DFT results

r2SCAN+D3(BJ) gives ZrNbSn₂Te₇Se in Pm a formation energy of -0.49 eV per atom.

DFT-r2SCAN gives Ru5Rh in P-6m2 a lattice constant a of 2.703 angstrom and a c of 12.83 angstrom.

DFT-r2SCAN predicts that the Fe-Ga-In compound FeGa₄In in I4/mcm has a V/N of 17.7 Å^3/atom.

DFT-PBEsol gives the Au-Cu compound Au₂Cu₃ in R-3m a bulk modulus B0 of 152 GPa.

DFT (LDA) gives a (10-10)-oriented surface of Y-Rh-In compound YRhIn in P-62m (6.4 Å thick film) (remark: doubtful: it includes the strain energy of another functional's geometry) a γ_surf of 1.59 J m⁻².

DFT-HSE06 gives LiLuTe₂ (lithium lutetium telluride) in R-3m an average electron effective mass of 0.36 mₑ.

AM05 gives a Se atom occupying an O lattice site (Se_{O}) (site 2 of 5) in K₂MgH₄Cr₂O₁₀ in P-1 (1 out of 20) a theoretical maximum gap around the Fermi energy of 1.855 eV and a theoretical highest occupied to lowest unoccupied eigenvalue gap of 1.855 eV.

DFT-PBEsol predicts that the (100) surface of Co3Ni2O8 in C2/m (4.4 Å film) has a net magnetization of 0.09 μ_B/atom.

r2SCAN+SOC predicts that a neutral La vacancy in LaSe2 in C2/m (24-atom cell) has a theoretical maximum gap around the Fermi energy of 1.499 eV and a theoretical highest occupied to lowest unoccupied eigenvalue gap of 0.000 eV. Measurements on LaSe2 (P21/c) find a band gap of 1.06 eV (film, optical transmission).

PBEsol+D3(BJ) predicts that a sheet of GeSeTe in C2/m (1 layer) has a work function Φ of 4.71 eV.

DFT-r2SCAN predicts that a neutral Zn vacancy defect (Vac_{Zn}) (5-fold site) in Y₂Zn₅Si (yttrium zinc silicide) in P2₁/m (32-atom simulation cell) has a mean outward NN displacement Δr around the defect of -0.013 angstrom and a maximum host-atom displacement of 0.165 angstrom.

DFT-HSE06 predicts that a neutral P-on-Si antisite (P_{Si}) (site 1 of 2) in PdSi₃P₄ in I-42m (32-atom simulation cell) has a theoretical maximum gap around the Fermi energy of 0.790 eV and a theoretical highest occupied to lowest unoccupied eigenvalue gap of 0.000 eV.

DFT-PBEsol predicts that a (110)-oriented surface of Ta-Co-Cu-Al compound TaCoCuAl in P4mm (9.9 Å thick film) has a work function Φ of 4.48 eV.

DFT-PBEsol gives a B atom occupying a Si lattice site (B_{Si}) (site 4 of 6) in Si₆Ge₅Sn in Pm (1 out of 24) an energy of substitution of 0.69 eV.

DFT-r2SCAN gives a Sb atom occupying a Mg lattice site (Sb_{Mg}) in Rb₃MgH₅ (rubidium magnesium hydride) in I4/mcm (1 out of 4) a theoretical maximum gap around the Fermi energy of 1.024 eV and a theoretical highest occupied to lowest unoccupied eigenvalue gap of 1.024 eV.

DFT-r2SCAN gives Ga substituting for Al in Ag9Al2Sn in P4/mmm (1 in 4) an energy of substitution of 0.20 eV.

DFT-PBEsol predicts that Cd₂Zn₂S₃Se in Cm has a formation energy of -0.69 eV per atom.

DFT-r2SCAN predicts that the (111) surface of Co3Pd in Pm-3m (6.2 Å film) has a net magnetization of 1.55 μ_B/atom.

DFT-HSE06 predicts that the Ba-Ag-Cu compound Ba₂AgCu in R3m (remark: doubtful: it includes the strain energy of another functional's geometry) has a formation energy of -0.15 eV per atom.

PBEsol+D3(BJ) predicts that Al₂PBi in I-42d has a formation energy of -0.13 eV per atom.

RS-DDH predicts that a neutral Mg-on-Ca antisite (Mg_{Ca}) in CaMg₂PBi in P3m1 (45-atom simulation cell) has a theoretical maximum gap around the Fermi energy of 0.996 eV and a theoretical highest occupied to lowest unoccupied eigenvalue gap of 0.996 eV.

DFT-r2SCAN predicts that a neutral native Ag interstitial (Agᵢ) in KAgRuF₆ (potassium silver ruthenium fluoride) in P312 (27-atom simulation cell) has a maximum host-atom displacement of 0.419 angstrom.

DFT-PBEsol gives a Se atom occupying an As lattice site (Se_{As}) (site 2 of 4) in Ga₈P₃As₄Sb in Pm (1 out of 8) (remark: doubtful) an energy of substitution of 0.19 eV.

GAM gives a Sn atom occupying a Hf lattice site (Sn_{Hf}) in HfZr₃N₂ (hafnium zirconium nitride) in Cmmm (1 out of 4) a density of electronic states g(E) within roughly 0.4 eV on either side of the Fermi level of 0.476 states/eV per atom.

optPBE-vdW predicts that a (11-20)-oriented surface of LaFe₂Si (lanthanum iron silicide) in R-3m (4.0 Å thick film) has a density of electronic states g(E) within roughly 0.2 eV on either side of the Fermi level of 1.238 states/eV per atom, a degree of spin polarisation around EF of -15.02 % and a highest spin moment of any atom of 2.016 μB.

CAM-B3LYP gives GaAlBN3 in P21 a theoretical maximum gap around the Fermi energy of 8.806 eV and a theoretical highest occupied to lowest unoccupied eigenvalue gap of 8.806 eV.

DFT-r2SCAN predicts that a (010)-oriented surface of Mg-In-Sn compound MgIn₃Sn₂ in Cmmm (21.4 Å thick film) (remark: doubtful) has a density of electronic states g(E) within roughly 0.2 eV on either side of the Fermi level of 0.390 states/eV per atom.

PET-OMat-S+D3(BJ) (machine-learned potential) gives a (110)-oriented surface of ScCuSSe in C2/m (10.7 Å thick film) a γ_surf of 0.96 J m⁻².

DFT-HSE06 predicts that a (101)-oriented surface of V₆Ga₂C (vanadium gallium carbide) in I4/mmm (8.8 Å thick film) (remark: doubtful: it includes the strain energy of another functional's geometry) has a γ_surf of 2.43 J m⁻².

DFT-HSE06 predicts that a Fe atom occupying a Ru lattice site (Fe_{Ru}) in Ru₂AlSi (ruthenium aluminum silicide) in P4/mmm (1 out of 16) has an energy of substitution of 2.08 eV.

DFT-HSE06 predicts that a (110)-oriented surface of Pd-Sn compound PdSn in Pnma (5.0 Å thick film) (remark: doubtful) has a work function Φ of 4.66 eV.

DFT-PBEsol predicts that a neutral Rh vacancy defect (Vac_{Rh}) in Sc-Rh-Zn compound Sc₂RhZn in Fm-3m (32-atom cell, chemical potentials of the pure elements) has a formation enthalpy of 2.58 eV.